Calculated properties

Within MACE-MPA-0 (machine-learned potential), an Al-on-Ga substitution (next to 4 P) in Ga3P2As (#156) (1 in every 12 substituted) is found to have a ΔE_sub of -0.38 eV.

A sheet of H2CdO2 (P-3m1) (4 layers) was studied in r2SCAN+D3(BJ), where its average electron effective mass equals 0.32 m₀.

A neutral Cs vacancy in B1 CsI (32-atom host supercell, Cs-rich regime) was studied in MACE-MPA-0 (machine-learned potential), where its defect formation enthalpy ΔH_f equals 2.24 eV.

Within DFT (r2SCAN), Hf2Al3 (100) (#43) (7.1 Å thin film) is found to have a mean nearest-neighbour (NN) spacing of 2.710 Å, a vertical distance between the film's topmost and bottommost nuclei of 6.093 Å and a shortest interatomic distance of 2.587 Å.

In4As2PSb (#111) was studied in WC (remark: doubtful: it includes the strain energy of another functional's geometry), where its mixing enthalpy with respect to P-43m In4P3Sb and P-43m In4As3Sb equals 1.863 meV per atom.

Within DFT-PBEsol, the (110) surface of B2 ScAl (Pm-3m) (16.6 Å film) is found to have a γ_surf of 1.47 J m⁻².

Li2NbBiO6 (11-20) (#148) (10.4 Å thin film) was studied in SevenNet-l3i5 (machine-learned potential), where its γ_surf equals 0.80 J m⁻².

LaNi2P2 (100) (#139) (4.0 Å thin film) was studied in DFT (r2SCAN), where its density of states within about 0.2 eV of the Fermi energy equals 0.522 states/eV per atom.

A neutral S vacancy in a sheet of Sb2STe2 (35-atom supercell) was studied in HSEsol, where its computed widest DOS gap near the Fermi level E_F equals 0.526 eV and its computed occupied-unoccupied gap equals 0.391 eV.

Within DFT (r2SCAN), an isolated sheet of Ge2Sb4Se3Te5 (#8) (1-layer-thick film) (remark: doubtful: it includes the strain energy of another functional's geometry) is found to have an enthalpy of formation of -0.11 eV atom⁻¹.

RuGe2 (#225) was studied in DFT-PBEsol, where its length of lattice vector a equals 5.859 Å, its density equals 8.134 g cm⁻³, its mean nearest-neighbour (NN) spacing equals 2.537 Å and its shortest interatomic distance equals 2.537 Å.

Measurements on In3PAs2 (alloy, F-43m) find a band gap of 0.7 eV (0 K, transmission edge and photoluminescence). In3PAs2 (P3m1) was studied in hybrid DFT (HSE06), where its computed min. direct gap equals 0.478 eV.